Calculated properties

Formula & Symmetry & Case & Theory & Remark & Result & measured \\
\hline
pilsenite (Bi$_4$Te$_3$) & R-3m & - & vdW-DF-cx & - & total magnetic moment per atom 0.0 μB/atom & - \\
Na$_7$Sr$_8$Mn$_8$CuH$_{48}$ & Imm2 & - & r²SCAN & the magnetic order is undecided & total magnetic moment per atom 0.1 μB/atom & - \\
Sr4TiN4 & P-1 & neutral N vacancy & r²SCAN & unsure & total magnetic moment change ΔM upon vacancy formation 0.00 μB & - \\
Sc5As2Te & Pnma & - & r²SCAN+rVV10 & - & cell volume per atom 21 Å³ per atom & - \\
CdC$_5$N$_4$H$_5$Cl$_3$ & P2$_1$/c & - & r²SCAN+rVV10 & - & cell volume per atom 12 Å³ per atom & volume = 13.74 Å³/atom (298 K, diffraction) \\
BaPd$_2$Zn$_2$ & I4/mmm & - & r²SCAN+rVV10 & - & cell volume per atom 21 Å³ per atom & - \\
ReGe$_2$ & C2/m & (10-1) surface plane & r²SCAN & - & electron work function 4.8 eV & - \\
LaAsS & Pnma & - & r²SCAN & - & bulk modulus B$_0$ 76 GPa & - \\
PdAg$_2$Au$_2$ & P-1 & - & r²SCAN & - & formation energy per atom -0.1 eV per atom & - \\
LiCa$_4$B$_3$N$_6$ & Im-3m & (100) surface plane & r²SCAN & - & surface energy per unit area 1.3 J/m^2 & - \\
RbCdAuS$_2$ & Pcca & - & r²SCAN & - & calculated density 5.50 g/cm³; decomposition energy (negative if stable) 0 meV atom⁻¹; cohesive energy E$_c$ 3.08 eV per atom & - \\
NbO2 & P21/c & - & r²SCAN & - & bulk modulus B$_0$ 229 GPa & NbO2 (tetragonal, I41/a): bulk modulus = 235.42 GPa (296 K, adiabatic, Hill average from single-crystal constants, ultrasonic pulse) \\
Tm$_3$Ir$_2$Si$_3$ & Cmcm & (010) surface plane & r²SCAN & - & electron work function 3.1 eV & - \\
Mg$_2$NiZn$_3$ & R-3m & - & r²SCAN+rVV10 & - & cell volume per atom 15 Å³ per atom & - \\
As$_2$Te$_2$S & R-3m & interstitial Cl & the study of a defect (r²SCAN+rVV10, against HSE06's band edges) & - & E$_{form}$ (mid-gap Fermi level, growth conditions favoring the defect) 1.57 eV; interstitial E$_f$ at E$_F$ = E$_g$/2 (elemental chemical potential) 0.37 eV & - \\
Bi$_7$Al$_8$W(BO$_3$)$_{16}$ & C2 & - & r²SCAN & the magnetic order is undecided & total magnetic moment per atom 0.0 μB/atom & - \\